Calculated properties

compound & symmetry & system & method & remark & computed energy band gap [eV] & observed \\
\hline
rosiaite (lead metaantimonate) & - & pressure: 3 GPa & HSE & - & 3.07 & PbSb2O6 (P-31m) at ambient pressure: band gap = 3.54 eV (powder, UV-vis diffuse reflectance) \\
Mg3Sb2 & C2/m & - & GGA-PBEsol & doubtful: the gap is so narrow that the bands may be crossed or inverted & 0.07 & Mg3Sb2 (α, P-3m1): band gap = 0.82 eV (298 K) \\
C2MoTa & R3m, no. 160 & - & r²SCAN & - & 0.00 & - \\
titanium monoxide & P-6m2, no. 187 & - & PW91 & - & 0.00 & - \\